Simulation summary

Q: What does revPBE0 give for rocksalt stannous telluride?
A: The volume per atom is 32.4 Å^3/atom.
Experimentally, it has a volume of 31.11 Å³/atom (diffraction).

Q: What does MACE-MPA-0 (machine-learned potential) give for In5As2Sb3 (space group R-3m, rhombohedral)?
A: The Voigt–Reuss–Hill shear modulus is 18.93 GPa, the E_Hill is 50.40 GPa, the C11 is 74.79 GPa, the C12 is 34.97 GPa, the C13 is 41.48 GPa and the C33 is 63.64 GPa.

Q: What does GGA-PBEsol give for Co3YB2 (space group P6/mmm, hexagonal) (under an applied pressure of 20 GPa)?
A: The calculated band-gap energy is 0.00 eV.
Experimentally, Co3YB2 (P6/mmm) at ambient pressure has a band gap of 0 eV (a metal, no gap).

Task: estimate the mBEEF result for Ag5Hf (space group P4/mmm, tetragonal) (biaxially strained by +1% in the (001) plane).
Answer: volume per atom 18.0 Å^3/atom

Task: estimate the AK13 result for SnGeSeTe (space group P21/m, monoclinic) (-1% axial strain in the [010] direction).
Answer: calculated band-gap energy 0.79 eV

Task: estimate the optB88-vdW result for Al6Zr2Sc (space group P6/mmm, hexagonal) (remark: doubtful: it includes the strain energy of another functional's geometry).
Answer: formation enthalpy -0.47 eV atom⁻¹

Task: estimate the r²SCAN result for Al3N2As (space group P3m1, trigonal).
Answer: theoretical density 3.687 g/cm^3, mean NN distance 1.979 Å, lattice parameter a 3.371 Å, cell length c 16.83 Å and average As-site bond length (4 nearest neighbors) 2.332 Å

Task: estimate the SevenNet-0 (machine-learned potential) result for BaErB2O6 (space group R-3).
Answer: formation enthalpy -2.81 eV atom⁻¹

Task: estimate the HSE result for Zr3Si3N8 (space group R-3m).
Answer: calculated band-gap energy 2.12 eV

Task: estimate the rev-vdW-DF2 result for InTe (space group R3m) (-4.5% biaxial strain in the (0001) plane, other dimensions held).
Answer: lowest q = 0 optical phonon frequency ν_opt (minus sign if imaginary) 32.85 cm-1

Q: What does MACE-MPA-0 (machine-learned potential) give for Hf2N2Se (space group Immm, orthorhombic) (remark: without LO-TO splitting)?
A: The highest-frequency Γ mode without LO–TO splitting is 515 cm-1.

Q: What does GGA-PBEsol give for RhNbZr2 (space group P4/mmm, tetragonal) (remark: without LO-TO splitting)?
A: The highest-frequency Γ mode without LO–TO splitting is 218 cm-1.